Calculated properties

magnesium cyanamide (R-3m, rhombohedral), uniaxial strain ∥ [0001]: -1% | r2SCAN | volume: 10.8 Å³ per atom
zinc(II) oxide (P42/mnm, tetragonal) | PET-OMat-S (machine-learned potential) | volume: 13.0 Å³ per atom; vs experiment: ZnO (P63mc): volume 11.90 Å³/atom (298 K, diffraction)
ZnAu2SiTe4 (I-42m, tetragonal) | r²SCANh | volume: 29.1 Å³ per atom
AlZnRh2 (P4/mmm, tetragonal) | SCAN | volume: 13.0 Å³ per atom
TlRh2CaSi (I4mm, tetragonal), at p = 5 GPa | r²SCAN+SOC | volume: 18.4 Å³ per atom
MgRb2Cl2Br2 (I4/mmm, tetragonal) | HSE06 | volume: 31.3 Å³ per atom
ZnBiI (Cmcm), +0.8% uniaxial strain along [001] | r²SCAN+D3(BJ) | volume: 35.8 Å³ per atom
Sn2GePb5 (Pm, monoclinic) | PET-OMat-S (machine-learned potential) | volume: 39.2 Å³ per atom